PtPdGeSi(100) (space group Pmn2_1, no. 31), 7.2 Å thick film
functional: r²SCAN+rVV10
work function: 4.8 eV

Cu3NbSe3S (space group R3m, no. 160)
functional: PBE
a: 7.955 Å
c: 10.01 Å

Mg2CdHg2S5 (space group I-4m2, no. 119)
functional: LDA
bulk modulus B_0: 64 GPa

Ca2N (space group R-3m), (11-20) surface, 3.6 Å film
functional: r2SCAN
electronic DOS in a window of about ±0.2 eV centered on the Fermi energy: 0.347 states/eV per atom

RuCuAl4 (space group I422, no. 97)
functional: SCAN
electronic DOS in a window of about ±0.4 eV centered on the Fermi energy: 0.447 states/eV per atom

CoNiTi2O6 (space group R3)
functional: BLYP
remark: not the ground state
maximum local spin moment: 2.494 μB

B4 magnesium oxide
functional: MACE-MPA-0 (machine-learned potential)
mean atomic volume: 12 A^3/atom
observed: MgO (Fm-3m): volume 9.35 Å³/atom (300 K, diffraction)

tetragonal SrHfO3 (space group I4/mcm), (100) surface, 5.8 Å film
functional: PBE
average nearest-neighbor distance: 2.095 Å
slab thickness between the outermost nuclei: 4.754 Å
minimum interatomic distance: 1.929 Å

beta-CuBr (space group P63mc)
functional: LDA
mean atomic volume: 21 A^3/atom
observed: volume 23.77 Å³/atom (diffraction)

L10 PtZn(110), 18.3 Å thick film
functional: revPBE
remark: doubtful: it includes the strain energy of another functional's geometry
surface energy γ: 1.5 J/m²

ordered In2Te2.5S0.5 (space group Cm, no. 8)
functional: r2SCAN
calculated largest spacing between adjacent energy levels near the Fermi level: 0.951 eV
calculated energy gap between occupied and unoccupied states: 0.951 eV

Zn4SSe2Te(11-20) (space group P3m1, no. 156), 8.0 Å thick film
functional: LDA
conduction band minimum below the vacuum level: 3.7 eV

Li2NbBiO6(11-20) (space group R-3, no. 148), 5.3 Å thick film
functional: PBE
average nearest-neighbor distance: 1.952 Å
slab thickness between the outermost nuclei: 4.747 Å
minimum interatomic distance: 1.767 Å

Ag4Pb2SiGeS8 (space group C2, no. 5)
functional: MACE-MPA-0 (machine-learned potential)
ω_max(Γ) of the simulation cell: 500.6 cm-1

InScO3 (space group C2/m, no. 12)
functional: PET-OMat-S (machine-learned potential)
mean atomic volume: 13 A^3/atom

PdNiSi4 (space group R-3m, no. 166), neutral Ni-on-Si antisite (next to 1 Ni, 3 Pd and 6 Si), 24-atom supercell, referenced to the pure elements
functional: PET-OMat-S (machine-learned potential)
remark: doubtful: it relaxed to a cell whose proportions differ from the given one's by over 8%
formation enthalpy: -0.3 eV

SiAl7 (space group P4/mmm)
functional: PBE+D3(BJ)
electronic DOS in a window of about ±0.4 eV centered on the Fermi energy: 0.411 states/eV per atom

In2GaAs3(11-20) (space group P3m1, no. 156), 8.5 Å thick film
functional: PBE
ionization energy: 4.9 eV

germanium selenide, Pb-for-Ge substitution in a sheet, substituted fraction x = 1/16
functional: PBEsol
remark: doubtful
conduction band minimum below the vacuum level: 3.3 eV

Sc2Ta2GaAs (space group F222, no. 22)
functional: PET-OMAD-S (machine-learned potential)
lowest zone-center optical phonon frequency (negative if imaginary): 73.05 cm-1

sodium iron trifluoride (space group Cmcm, no. 63)
functional: PBE
a: 3.151 Å
lattice parameter b: 10.44 Å
c: 7.470 Å
observed: a = 3.138, b = 10.209, c = 7.459 Å (300 K, diffraction, on the paper's own axes)

bulk Janus 3R-MoSSe, nanosheet, 3-layer
functional: HSE03
calculated energy band gap: 0.7 eV
observed: MoSSe (P3m1): optical gap 1.78 eV (film, 1 layer, 0 K, photoluminescence of the neutral exciton)

Na6PBi (space group P-6m2, no. 187), neutral Na vacancy (3-fold site), 24-atom supercell, referenced to the pure elements
functional: PBE+D3(BJ)
remark: doubtful: it includes the strain energy of another functional's geometry
formation enthalpy: 1.3 eV

YCo2B2 (space group I4/mmm, no. 139), Fe-for-Co substitution, substituted fraction x = 1/10
functional: r2SCAN
remark: doubtful: it includes the strain energy of another functional's geometry
ΔE_sub: 0.6 eV